A neutral vacant Y site in monoclinic YB<sub>2</sub>C<sub>2</sub> (space group C2/m, No. 12) (30-site supercell) was studied in r2SCAN, where its mean outward NN displacement Δr around the defect equals 0.018 Å and its maximum host-atom displacement equals 0.088 Å.
Within PBEsol, Zr substituting for Ti (site 2 of 3) in TaTi3Si3Ge (space group Pmm2) (under -1.2% of biaxial strain in the (001) plane (on the ordered crystal's own axes), 8.33% Zr) is found to have an electronic DOS in a window of about ±0.4 eV centered on the Fermi energy of 0.576 states/eV per atom.
PdNiGe2 (space group Pmm2) was studied in PBE, where its unit-cell parameter a equals 3.391 Å, its b lattice parameter equals 3.459 Å, its c lattice constant equals 5.068 Å, its density equals 8.671 g/cm³, its ⟨d<sub>NN</sub>⟩ equals 2.475 Å and its shortest interatomic contact equals 2.460 Å.
Within PBE+D3(BJ), a 2D sheet of monoclinic BiSb<sub>3</sub>SeTe<sub>5</sub> (space group Cm, No. 8) (number of layers: 3) is found to have a computed minimum direct band gap of 0.205 eV.
Within optB88-vdW, a hexagonal Co<sub>3</sub>Si(0001) slab (space group P6<sub>3</sub>/mmc, No. 194) (5.9 Å thick) (remark: doubtful: it includes the strain energy of another functional's geometry) is found to have a surface energy σ of 2.28 J m-2.
Within LDA, the (10-10) surface of YSc2N3 (space group P-3m1) (11.2 Å film) is found to have an electronic DOS in a window of about ±0.2 eV centered on the Fermi energy of 0.295 states/eV per atom.
Within HSE06@PBE, In2GaP3 (space group I-4m2) is found to have a computed minimum direct band gap of 1.345 eV.
Within MACE-MPA-0 (machine-learned potential), a Zn atom occupying an Al lattice site in tetragonal Ti<sub>6</sub>InAlC<sub>2</sub> (space group P4/mmm, No. 123) (1 out of 4) is found to have a substitution energy of 0.72 eV.
A neutral Ba antisite on the Sr site in tetragonal BaSrTiO<sub>4</sub> (space group I4mm, No. 107) (35-site supercell) was studied in LDA+U, where its computed maximum bandgap in the neighbourhood of the Fermi energy equals 2.247 eV and its computed E<sub>LUMO</sub> − E<sub>HOMO</sub> equals 2.247 eV.
Within PBE+D3(BJ), PtSTe (space group P63mc) is found to have an electronic DOS in a window of about ±0.2 eV centered on the Fermi energy of 0.519 states/eV per atom.
Within PBE, a 2D sheet of PbSnO<sub>2</sub> is found to have a unit-cell parameter a of 3.941 Å, a ⟨d<sub>NN</sub>⟩ of 2.291 Å, a geometric thickness (center to center of the outermost atoms) of 2.388 Å and an average distance between Pb and its 4 nearest neighbours of 2.331 Å.
Within rev-vdW-DF2, a 2D sheet of rhombohedral ordered In<sub>0.5</sub>Ga<sub>0.5</sub>S (space group R3m, No. 160) (number of layers: 2) (remark: doubtful) is found to have an electron affinity of 4.67 eV.
Within PBE, In substituting for Si in Pt2Si (space group I4/mmm) (1 in 8) is found to have a unit-cell parameter a of 4.014 Å, a c lattice constant of 6.058 Å, a mean dopant–neighbour distance over the 8 closest atoms of 2.670 Å and a change in cell volume per atom of 3.088 %.
Within r2SCAN+D3(BJ), a 2D sheet of α-bismuth selenide (1L nanosheet) is found to have a computed E<sub>g</sub> of 1.27 eV. As measured, Bi2Se3 (tetradymite-type layered, R-3m) has an optical gap of 0.58 eV (few layers, film, 4 layers, optical absorption).
Within r2SCAN+rVV10, monoclinic ScZrGa<sub>2</sub>Ge<sub>2</sub> (space group C2, No. 5) is found to have an electronic DOS in a window of about ±0.4 eV centered on the Fermi energy of 0.394 states/eV per atom.
A Bi atom occupying an As lattice site in tetragonal dimanganese arsenide (space group P4/nmm, No. 129) (1 out of 8) was studied in MACE-MPA-0 (machine-learned potential), where its substitution energy equals 2.11 eV.